Computed values

r2SCAN+rVV10 predicts that Tl2UGeSe4 (P2/m) has a magnetic moment per atom of 0.00 Bohr magnetons per atom. r2SCAN+U+rVV10 gives CsLiCoBr4 (P21/m) a magnetic moment per atom of 0.00 Bohr magnetons per atom. r2SCAN+U predicts that Bi3CoO6 (Cmc21) has a magnetic moment per atom of 0.00 Bohr magnetons per atom. r2SCAN+rVV10 predicts that RbCeCuSe3 (Cmcm) has a magnetic moment per atom of 0.00 Bohr magnetons per atom. r2SCAN+U predicts that NiFe5(PO4)6 (P1) has a magnetic moment per atom of 0.00 Bohr magnetons per atom. r2SCAN meta-GGA gives Sr2Ni5Cu5 (Pmmm) a magnetic moment per atom of 0.00 Bohr magnetons per atom. r2SCAN+rVV10 gives K2PdVS4 (Fddd) a magnetic moment per atom of 0.00 Bohr magnetons per atom. r2SCAN+rVV10 predicts that Tl2UGeS4 (P2/m) has a magnetic moment per atom of 0.00 Bohr magnetons per atom. r2SCAN meta-GGA predicts that ScCrRu4Ga2 (P4/mmm) has a magnetic moment per atom of 0.00 Bohr magnetons per atom. r2SCAN+U+rVV10 predicts that RbLi2MoBr8 (P-1) has a magnetic moment per atom of 0.08 Bohr magnetons per atom. r2SCAN+U gives LaMn7O12 (C2/m) a magnetic moment per atom of 1.40 Bohr magnetons per atom. Experimentally, it has a net moment of 0.2 μB/atom (a remanent moment, at a low temperature, by magnetisation measurements, on a polycrystal). r2SCAN meta-GGA gives Zr6CrAs2 (P-62m) a magnetic moment per atom of 0.28 Bohr magnetons per atom.